compound & symmetry & system & functional & remark & result & expt. \\
\hline
Pb2MgSnS4 & R-3m & - & LDA & - & volume 22 Å³ per atom & - \\
Al2Se5 & No. 12 & - & LDA & - & hole conductivity effective mass (directional harmonic mean) 0.758 m_e & - \\
cubic NaTaO3 & No. 221 & - & HSE & - & volume 12 Å³ per atom & volume = 12.15 Å³/atom (diffraction) \\
ScCr2AlO6 & No. 146 & - & GGA-PBEsol & - & elastic constant C44 125.2 GPa; maximum local spin moment 2.801 μB; magnetocrystalline anisotropy energy E_MCA (positive favors an easy axis) 0.000 meV/atom; Ku 0.007 MJ/m³; orbital moment of the most magnetic element -0.029 μB; Poisson's ratio νH in the Hill approximation 0.295 & - \\
CaNiN & No. 123 & - & r²SCAN & - & DOS near EF (about ±0.2 eV) 0.480 states/eV per atom; mean magnitude of the group velocity on the Fermi surface 4.754 10⁵ m/s & - \\
Ta4Rh & No. 87 & under biaxial strain of -3% in the (001) plane & PBEsol+DMFT & - & largest long-lived d-shell local moment in the paramagnetic state 0.056 μB; largest unscreened (instantaneous) d-shell local moment 1.267 μB; quasi-particle mass in units of the bare band mass 1.016 & - \\
C6H10Cl4N4Pt & No. 2 & under 0.5 GPa & MS0 & - & CBM effective mass 2.51 m_e & - \\
PbGe3SSe3 & Cm & -2.25% uniaxial strain along [010] & r²SCAN & - & volume 25 Å³ per atom & - \\
CaCo2O3 & Cmmm & - & BEEF-vdW & doubtful: it includes the strain energy of another functional's geometry & ΔEf -1.5 eV/atom & - \\
MnPt2Ga & No. 225 & - & HSE & - & calculated E_gap 0.0 eV & - \\
In2GaP3 & No. 71 & - & r²SCAN & - & DOS near EF (about ±0.2 eV) 0.516 states/eV per atom & - \\
Ba2In2O5 & Ima2 & +2% uniaxial strain along [010] & r²SCAN & - & volume 17 Å³ per atom & unstrained Ba2In2O5 (Ima2): volume = 16.97 Å³/atom (diffraction) \\